With OFR2, we obtain for the (11-20) surface of SrNi2Ge (space group R-3m) (4.1 Å film) a calculated VBM–CBM gap of 0.00 eV. With DFT (PBEsol), we obtain for the (10-10) surface of cesium potassium sodium telluride (CsKNa2Te2) (space group P-3m1) (18.5 Å film) a calculated VBM–CBM gap of 1.32 eV. With HISS, we obtain for the (010) surface of NbRu3Ni2Al4 intermetallic (space group Amm2) (6.3 Å film) a calculated VBM–CBM gap of 0.00 eV. With DFT (LDA), we obtain for the (100) vanadium trioxide surface (space group C2/m) (9.9 Å film) a calculated VBM–CBM gap of 0.00 eV. Experimentally, bulk V2O3 (C2/c) has a band gap of 0.6 eV (at an unstated temperature). Calculations on the (100) surface of SiGe (space group Pmma) (7.8 Å film, hydrogen-capped) with DFT (LDA) yield a calculated VBM–CBM gap of 1.00 eV. Measurements on Si0.5Ge0.5 (alloy, amorphous) find an optical gap of 1.43 eV (film, hydrogenated a-Si,Ge:H, about 50 at.% Ge, magnetron sputtered, Tauc plot). With HISS, we obtain for Ta11W (space group Cmmm) a calculated VBM–CBM gap of 0.00 eV. Calculations on the (11-20) GaAl3As3Sb surface (space group P3m1) (8.2 Å film) with DFT (r2SCAN) yield a calculated VBM–CBM gap of 1.64 eV. Calculations on the (010) KCNSe surface (space group P2_1/c) (3.7 Å film) with hybrid DFT (HSE06) yield a calculated VBM–CBM gap of 4.46 eV. Calculations on MnPdNi3 (space group Cm) with DFT (PBEsol) yield a calculated VBM–CBM gap of 0.00 eV. With HISS, we obtain for the (010) surface of calcium magnesium sulfide (CaMg2S3) (space group Immm) (8.1 Å film) a calculated VBM–CBM gap of 4.63 eV. With HISS, we obtain for CaAl4 intermetallic (space group Fmmm) a calculated VBM–CBM gap of 0.00 eV. With hybrid DFT (HSE06), we obtain for a film with its surfaces parallel to the (100) planes of RuIr2Co intermetallic (about 8 Å thick ({110} on the underlying tetragonal axes), with Ni for the outermost Ru) a calculated VBM–CBM gap of 0.00 eV. Calculations on the (010) surface of gallium aluminum arsenide (Ga2AlAs3) (space group Cc) (10.4 Å film) with HISS+SOC yield a calculated VBM–CBM gap of 2.10 eV. With hybrid DFT (HSE06), we obtain for the (100) surface of copper aluminum silicide (Cu5Al2Si) (space group I4/mmm) (7.5 Å film) a calculated VBM–CBM gap of 0.00 eV. Calculations on Bi2I5Br (space group P1) with HISS yield a calculated VBM–CBM gap of 3.35 eV. Calculations on Rb2Na3Br5 (space group C2/m) with hybrid DFT (HSE06) yield a calculated VBM–CBM gap of 5.10 eV. Calculations on the (11-20) surface of SrIn5 (space group P6/mmm) (10.3 Å film) with BLYP yield a calculated VBM–CBM gap of 0.00 eV. Calculations on MgY2Zn2Cd2 (space group C2/m) with hybrid DFT (HSE06) yield a calculated VBM–CBM gap of 0.00 eV. Calculations on cesium copper silver oxide (Cs4Cu3AgO4) (space group Fmm2) with RS-DDH yield a calculated VBM–CBM gap of 3.36 eV. With hybrid DFT (HSE06), we obtain for lanthanum oxide (LaO3) (space group Cmcm) (remark: doubtful) a calculated VBM–CBM gap of 0.29 eV. Calculations on HfSi2C3 (space group Imm2) with DFT (PBEsol) yield a calculated VBM–CBM gap of 0.40 eV. With hybrid DFT (HSE06), we obtain for the (100) Hf4CN surface (space group I4_1md) (11.3 Å film) a calculated VBM–CBM gap of 0.00 eV. With HSE06+D3(BJ), we obtain for InGaSSe (space group Pmn21) a calculated VBM–CBM gap of 1.68 eV. With hybrid DFT (HSE06), we obtain for the (100) surface of SrMg2PtGa intermetallic (space group I4mm) (8.7 Å film) a calculated VBM–CBM gap of 0.00 eV. With DFT (PBEsol), we obtain for a film with its surfaces parallel to the (10-10) planes of Co2Ni2Cu intermetallic (about 8 Å thick (on the ordered crystal's own axes), with Pt for the outermost Ni) a calculated VBM–CBM gap of 0.00 eV. With HISS+SOC, we obtain for the (101) surface of iridium gold silicide (Ir2AuSi2) (space group I4/mmm) (6.9 Å film) a calculated VBM–CBM gap of 0.00 eV. Calculations on mercury zinc telluride (HgZnTe2) (space group Pna2_1) with HISS yield a calculated VBM–CBM gap of 1.33 eV. With vdW-DF3-opt1, we obtain for CaMgS2O8 (space group P-3m1) a calculated VBM–CBM gap of 5.79 eV. With BEEF-vdW, we obtain for the (110) surface of ScZrRuCo (space group F-43m) (4.5 Å film) a calculated VBM–CBM gap of 0.00 eV. Calculations on HgTl (space group Pm-3m) with hybrid DFT (HSE06) yield a calculated VBM–CBM gap of 0.00 eV. With PBEsol+SOC, we obtain for AgBF5 (space group P4/n) a calculated VBM–CBM gap of 0.00 eV. Calculations on the (110) surface of Sr3Cu2In4 intermetallic (space group C2/m) (8.6 Å film) with hybrid DFT (HSE06) yield a calculated VBM–CBM gap of 0.00 eV.